DFT results

With PBE, we obtain for FePt2Ni9 (space group Cmmm) a lattice constant a of 5.131 Å, a lattice constant b of 15.38 Å, a lattice constant c of 3.608 Å, a density of 11.37 g/cm³ and a mean distance to the nearest neighbour of 2.509 Å.
With MACE-MPA-0 (machine-learned potential), we obtain for cubic strontium titanate (uniaxially strained by -4.5% along [111]) a volume of 12.0 Å³/atom. When unstrained SrTiO3 (Pm-3m) is measured, the volume is 11.91 Å³/atom (diffraction).
With PBEsol, we obtain for 27R-silicon carbide (space group R3m) ((0001) plane strained biaxially by +1%) a lattice constant a of 3.111 Å, a lattice constant c of 67.90 Å, a density of 3.159 g/cm³, a mean distance to the nearest neighbour of 1.895 Å, a shortest distance from Si to its first shell of neighbours of 1.892 Å and a longest distance from Si to its first shell of neighbours of 1.901 Å. Experimentally, unstrained SiC (27R, R3m) has a = 3.08, c = 68 Å and a density of 3.21 g/cm³.
Calculations on BiSbSeTe2 (space group R3m) with LDA yield a volume of 30.0 Å³/atom.
Calculations on GaAlBAs3 (space group C2221) with WC yield a theoretical band gap of 1.04 eV.
With PBE, we obtain for MnCoPdNi (space group Pmm2) (biaxially strained by +2% in the (010) plane, cell otherwise fixed) (remark: doubtful) an energy relative to the unstrained cell of 10.07 meV/atom.
Calculations on CoRu (space group R-3m) (at the lattice parameters of CoFe) with r2SCAN+rVV10 yield a net moment of 0.57 μB/atom.
Calculations on LiBGeO4 (space group I-4) (biaxially strained by +2.4% in the (001) plane, cell otherwise fixed) with PBEsol yield a mean distance to the nearest neighbour of 1.605 Å, a shortest distance from O to its first shell of neighbours of 1.482 Å and a longest distance from O to its first shell of neighbours of 1.482 Å.
With AM05, we obtain for TiNbCu6 (space group Pmm2) a volume of 12.5 Å³/atom.
Calculations on Cd2SeTe (space group P3m1) with PBE yield a lowest optical phonon at the zone centre (negative if imaginary) of 30.82 cm⁻¹.
With PBE+D3(BJ), we obtain for InGa3Te4 (space group P3m1) a volume of 31.0 Å³/atom.
With PET-MAD-S 1.6+D3(BJ) (machine-learned potential), we obtain for InGaS3 (space group Cm) ((010) plane strained biaxially by +1.5%) a volume of 21.5 Å³/atom.
With PBEsol, we obtain for NbZr3O8 (space group P-4m2) (remark: doubtful) a density of states within about 0.4 eV of the Fermi level of 0.254 states/eV per atom.
With LDA+SOC, we obtain for MgSnBi2 (space group R3m) an energy of formation of 0.04 eV/atom.
Calculations on TaWMo2N4 (space group Pmm2) with PBE yield a density of 12.21 g/cm³, a mean distance to the nearest neighbour of 2.179 Å, a lattice constant a of 2.898 Å, a lattice constant b of 5.736 Å, a lattice constant c of 10.02 Å and a mean distance from the N site to its 6 nearest neighbours of 2.203 Å.
Calculations on PbCaZrSnO6 (space group F-43m) with rSCAN (remark: doubtful: it includes the strain energy of another functional's geometry) yield an energy of formation of -2.59 eV/atom.
With PBE, we obtain for Ti2MoAl (space group Fm-3m) a volume of 16.0 Å³/atom.
With SevenNet-l3i5+D3(BJ) (machine-learned potential), we obtain for YScF6 (space group P-3m1) an elastic constant C44 of 28.65 GPa.
With PBE+D4, we obtain for high tridymite (silica) (remark: doubtful) a hole mass (harmonic mean over directions) of 1.504 m_e.
With PBEsol, we obtain for La3Ni4Si4 (space group Immm) ((001) plane strained biaxially by +0.5%) a density of states within about 0.4 eV of the Fermi level of 0.797 states/eV per atom, an energy relative to the unstrained cell of 0.314 meV/atom and a mean in-plane stress, positive in tension of 0.764 GPa.
With PBEsol, we obtain for ferroelectric orthorhombic hafnium oxide ([100] axis strained by +2%, remaining dimensions unchanged) (remark: without LO-TO splitting) a top optical phonon of 724 cm-1. As measured, unstrained HfO2 (P21/c) has a highest zone-centre phonon of 773 cm⁻¹ (Raman scattering).
Calculations on Zr3HfO8 (space group P-43m) with PBEsol (remark: doubtful) yield a lowest optical phonon at the zone centre (negative if imaginary) of -40.10 cm⁻¹.
Calculations on Hf4CrCN4 (space group R3m) (at the lattice parameters of Hf4TiCN4) with PBE yield a net moment of 0.23 μB/atom.
Calculations on Al4PSb3 (space group Pmm2) (+2% biaxial strain in the (001) plane) with PBEsol yield a mean electron mass of 0.19 m_e.
With r2SCAN, we obtain for hcp Li (space group P63/mmc) (+5.4% shear strain between [11-20] and [1-100]) (remark: without LO-TO splitting) a top optical phonon of 324 cm-1.
Calculations on RuCoNiSi6 (space group P3m1) with PBEsol yield an energy of formation of -0.47 eV/atom.
Calculations on SnSi3 (space group P3m1) (1.5 GPa) with r2SCAN yield a volume of 22.9 Å³/atom.
With PET-MAD-S 1.6+D3(BJ) (machine-learned potential), we obtain for antifluorite Mg2Sn (space group Fm-3m) a longitudinal speed of sound in a polycrystal of 4.971 km/s, a transverse speed of sound in a polycrystal of 3.034 km/s and an elastic Debye temperature of 340.6 K. Experimentally, Mg2Sn (Fm-3m) has a Debye temperature of 240 K (300 K).
Calculations on GaAlBN3 (space group P3m1) with LDA yield a mean electron mass of 0.40 m_e.
With SCAN, we obtain for ZrTaN2 (space group P-6m2) a density of states within about 0.2 eV of the Fermi level of 0.348 states/eV per atom and a mean Fermi velocity of 4.669 10⁵ m/s.
With PET-OMat-S (machine-learned potential), we obtain for SiGe (space group R3m) a volume of 21.9 Å³/atom.
Calculations on Zn4GeSiO8 (space group I-4) with r2SCAN yield a theoretical smallest direct gap of 3.090 eV.